Calculated properties

| Formula | Symmetry | System | experiment | Functional | Remark | Result |
|---|---|---|---|---|---|---|
| Fe2Pd3Pt2Ni | Pmm2 | - | - | MACE-MPA-0 (machine-learned potential) | - | formation energy -0.09 eV/atom |
| Mg2C3 | Pnnm | at 12 GPa | - | DFT-r2SCAN | - | calculated band gap 1.83 eV |
| CaCuBi | P63/mmc | - | - | BLYP | doubtful: it includes the strain energy of another functional's geometry | formation energy -0.49 eV/atom |
| Y2CoCuO6 | R-3 | - | - | RPA@r²SCAN | - | formation energy -2.34 eV/atom |
| CaFe2C2 | I4/mmm | at 2 GPa | - | DFT-PBEsol | - | volume 11.4 Å³/atom |
| MoCo2CuAl4 | R-3m | - | - | rSCAN | - | density of states within about 0.2 eV of the Fermi level 0.684 states/eV per atom |
| InGaWO6 | P-31c | - | - | rSCAN | doubtful | hole mass (harmonic mean over directions) 2.015 m_e |
| Ag2MnSiSSe3 | Cm | - | - | DFT-PBEsol | - | lowest optical phonon at the zone centre (negative if imaginary) 34.54 cm⁻¹ |
| Hf2N2O | C2/m | -1% biaxial strain in the (001) plane | - | DFT-PBEsol | - | hole mass (harmonic mean over directions) 0.852 m_e; energy relative to the unstrained cell 3.337 meV/atom; mean in-plane stress, positive in tension -4.485 GPa |
| PtLi8 | I4/mmm | -3.6% biaxial strain in the (001) plane, other dimensions held | - | DFT-r2SCAN | - | density of states within about 0.2 eV of the Fermi level 0.363 states/eV per atom |
| W2TaS4Te2 | P3m1 | - | - | rev-vdW-DF2 | - | formation energy -0.65 eV/atom |
| BaCrSe3 | Pm-3m | on the lattice of BaMoSe3 | - | r²SCAN-L | - | magnetic moment 0.57 μB/atom |
| RhPt2Cu4Ni | I4/mmm | -1% biaxial strain in the (001) plane | - | MN15-L | - | density of states within about 0.2 eV of the Fermi level 1.161 states/eV per atom |
| ZrTiO4 | P-421m | +1% uniaxial strain along [001] | unstrained ZrTiO4 (alloy, Pbcn): band gap = 3.65 eV (diffuse reflectance at room temperature) | GW (G0W0@r²SCAN) | - | calculated band gap 3.84 eV |
| Cu2ZnSi2 | C2/m | - | - | DFT-HSE06 | - | volume 14.9 Å³/atom |
| TaCo3 | I4/mmm | on the lattice of TaIr3 | - | HSEsol | doubtful: the cell isn't fully relaxed | calculated band gap 0.00 eV |